Crystal	Symmetry	System	Method	Result	measured
cubic ZrRhCuSn	F$\bar{4}$3m, No. 216	-	HSE06 hybrid DFT	calculated direct gap E$_{g}$^dir 1.54 eV	-
rhombohedral BaCdPbP$_{2}$	R$\bar{3}$m, No. 166	-	r2SCAN meta-GGA	calculated direct gap E$_{g}$^dir 0.31 eV	-
rhombohedral Rb$_{3}$Mo$_{2}$N$_{5}$	R$\bar{3}$c, No. 167	ISPIN = 1	HSE06 hybrid DFT	calculated direct gap E$_{g}$^dir 2.23 eV; crystallographic density D$_{x}$ 3.74 g/cm³	-
Cu2ZnTiS4	P-42m	-	HSEsol	calculated direct gap E$_{g}$^dir 2.33 eV; crystallographic density D$_{x}$ 4.12 g/cm³; E$_{hull}$ (compound itself excluded from the hull) 141 meV per atom	-
rhombohedral Bi$_{2}$MgTiO$_{6}$ (bismuth magnesium titanate)	R3, No. 146	-	HSE06 hybrid DFT	calculated direct gap E$_{g}$^dir 4.25 eV; calculated SOC-corrected band gap 3.82 eV; crystallographic density D$_{x}$ 7.70 g/cm³; E$_{hull}$ (compound itself excluded from the hull) 25 meV per atom	-
stishovite (SiO2)	P42/mnm	-	HSE06 hybrid DFT	calculated direct gap E$_{g}$^dir 7.77 eV; crystallographic density D$_{x}$ 4.29 g/cm³; E$_{hull}$ (compound itself excluded from the hull) 177 meV per atom	optical gap = 8.75 eV (single crystal, 290 K, optical absorption threshold), density = 4.29 g/cm³ (stishovite, from X-ray cell)
rhombohedral LaYCS	R3m, No. 160	-	HSE06 hybrid DFT	calculated direct gap E$_{g}$^dir 0.74 eV; crystallographic density D$_{x}$ 5.35 g/cm³	-
rhombohedral TlPF$_{6}$ (thallium hexafluorophosphate)	R$\bar{3}$m, No. 166	-	HSE06 hybrid DFT	calculated direct gap E$_{g}$^dir 7.45 eV; calculated SOC-corrected band gap 6.73 eV	-
LaAlWO6	P312	-	HSE06 hybrid DFT	calculated direct gap E$_{g}$^dir 4.66 eV; calculated SOC-corrected band gap 4.59 eV; crystallographic density D$_{x}$ 6.45 g/cm³; E$_{hull}$ (compound itself excluded from the hull) 28 meV per atom	-
monoclinic CuGaTeSe	Cc, No. 9	-	HSE06 hybrid DFT	calculated direct gap E$_{g}$^dir 1.36 eV	CuGaTeSe (I-42d): band gap = 1.4 eV (film, optical transmittance and reflectance)
SrMgZnP2	P3m1	-	HSE06 hybrid DFT	calculated direct gap E$_{g}$^dir 2.10 eV	-
orthorhombic InSbS	Pnma, No. 62	-	HSE06 hybrid DFT	calculated direct gap E$_{g}$^dir 1.64 eV	-
tetragonal PTO	P4mm, No. 99	-	HSE06 hybrid DFT	calculated direct gap E$_{g}$^dir 3.98 eV; calculated SOC-corrected band gap 3.04 eV	-
monoclinic ZrSnO$_{4}$	Pc, No. 7	-	HSE06 hybrid DFT	calculated direct gap E$_{g}$^dir 4.89 eV	-
monoclinic BiS$_{2}$ (bismuth disulfide)	C2/m, No. 12	-	HSE06 hybrid DFT	calculated direct gap E$_{g}$^dir 1.91 eV	-
monoclinic LiVO$_{3}$ (lithium metavanadate)	Cc, No. 9	-	HSE06 hybrid DFT	calculated direct gap E$_{g}$^dir 4.68 eV	LiVO3 (C2/c): band gap = 3.1 eV (powder, 295 K, diffuse reflectance)
Li2PtS2	Immm	-	HSE06 hybrid DFT	calculated direct gap E$_{g}$^dir 2.61 eV	-
monoclinic TiSb$_{2}$O$_{5}$	P2$_{1}$/m, No. 11	-	HSE06 hybrid DFT	calculated direct gap E$_{g}$^dir 4.25 eV; calculated SOC-corrected band gap 4.25 eV; crystallographic density D$_{x}$ 3.88 g/cm³; E$_{hull}$ (compound itself excluded from the hull) 37 meV per atom	-
trigonal YMg$_{4}$Al$_{7}$C$_{8}$	P3m1, No. 156	-	HSE06 hybrid DFT	calculated direct gap E$_{g}$^dir 2.12 eV; calculated SOC-corrected band gap 2.06 eV; crystallographic density D$_{x}$ 3.27 g/cm³; E$_{hull}$ (compound itself excluded from the hull) 66 meV per atom	-
Sc4Ga4Ti7GeNb4Sb4O48	Cm	-	HSE06 hybrid DFT	calculated direct gap E$_{g}$^dir 3.96 eV	-
α-manganese telluride	-	-	HSE06 hybrid DFT	calculated direct gap E$_{g}$^dir 2.14 eV	smallest direct gap = 1.3 eV (NiAs type, approximate)
NaSbO2	Pca21	-	HSE06 hybrid DFT	calculated direct gap E$_{g}$^dir 4.23 eV	-
hexagonal GaSiAsSe	P$\bar{6}$m2, No. 187	-	HSE06 hybrid DFT	calculated direct gap E$_{g}$^dir 1.77 eV	-
monoclinic K$_{8}$Sr$_{4}$Hg$_{4}$BiSb$_{3}$As$_{4}$	Pm, No. 6	-	HSE06 hybrid DFT	calculated direct gap E$_{g}$^dir 0.36 eV	-